First-principles data

According to hybrid DFT (HSE06), TlGa3As4 [I-42m] has a calculated E_g of 0.5 eV. At the hybrid DFT (HSE06) level, tetragonal AgLuOTe [P4/nmm, no. 129] shows a calculated E_g of 1.8 eV. According to hybrid DFT (HSE06), tetragonal silver magnesium tin selenide (Ag2MgSnSe4) [I-42m, no. 121] has a calculated E_g of 1.0 eV. At the evGW0 level, triclinic Cd3B2O6 [P-1, no. 2] shows a calculated E_g of 4.2 eV. At the DD-RSH-CAM with spin-orbit coupling level, cubic Mg4Se3S [Pm-3m, no. 221] shows a calculated E_g of 3.2 eV. According to hybrid DFT (HSE06), CaBi2O4 [P42/mbc] has a calculated E_g of 3.8 eV. At the hybrid DFT (HSE06) level, orthorhombic gallium aluminum arsenide (GaAl4As5) [Cmc2_1, no. 36] shows a calculated E_g of 2.2 eV. According to DD-r2SCANH with spin-orbit coupling, triclinic hafnium zirconium oxide (HfZr3O8) [P-1, no. 2] has a calculated E_g of 6.0 eV. At the r2SCAN+rVV10 level, monoclinic CdMgSb4SiBr8 [Cm, no. 8] shows a calculated E_g of 1.0 eV. At the SCAN level, monoclinic potassium tantalum selenide (K4Ta2Se9) [Pc, no. 7] shows a calculated E_g of 2.0 eV. At the DFT (r2SCAN) level, monoclinic strontium bismuth vanadium oxide (Sr18BiV11O48) [Cm, no. 8] shows a calculated E_g of 3.0 eV. According to hybrid DFT (HSE06), monoclinic vanadium sulfide (V5S8) [P2/m, no. 10] has a calculated E_g of 0.0 eV. At the DFT (r2SCAN) level, diaspore (AlO2H) shows a calculated E_g of 6.6 eV. At the hybrid DFT (HSE06) level, orthorhombic Al4MgAs4Te [Pca2_1, no. 29] shows a calculated E_g of 2.3 eV. According to DD-r2SCANH with spin-orbit coupling, tetragonal Mg2K4SiAs4 [I-42m, no. 121] has a calculated E_g of 2.6 eV. At the hybrid DFT (HSE06) level, hexagonal indium telluride (InTe) [P6_3/mmc, no. 194] shows a calculated E_g of 1.0 eV. When InTe (P63/mmc) is measured, the band gap is 1.8 eV (film, 2 layers, scanning tunnelling spectroscopy). According to DFT (r2SCAN), hexagonal zirconium nickel phosphide (Zr2Ni12P7) [P-6, no. 174] has a calculated E_g of 0.0 eV. According to hybrid DFT (HSE06), monoclinic Sc2Au4PtMgO8 [C2/m, no. 12] has a calculated E_g of 1.8 eV. According to r2SCANh, cubic gallium rhenium nitride (Ga15ReN16) [I-43m, no. 217] has a calculated E_g of 0.2 eV. At the hybrid DFT (HSE06) level, SrHfSiO5 [C2/c] shows a calculated E_g of 6.5 eV. At the PBE0 level, trigonal Ac2KO2N [P-3m1, no. 164] shows a calculated E_g of 3.5 eV. According to r2SCAN+rVV10, Cs4RbTh10Ga24 [Pmm2] has a calculated E_g of 0.0 eV. According to DFT (r2SCAN), tetragonal W4Pd2O11Te2 [I4/mmm, no. 139] has a calculated E_g of 0.0 eV. At the DD-RSH-CAM with spin-orbit coupling level, triclinic magnesium beryllium indium sulfide (Mg7Be8InS16) [P1, no. 1] shows a calculated E_g of 1.9 eV.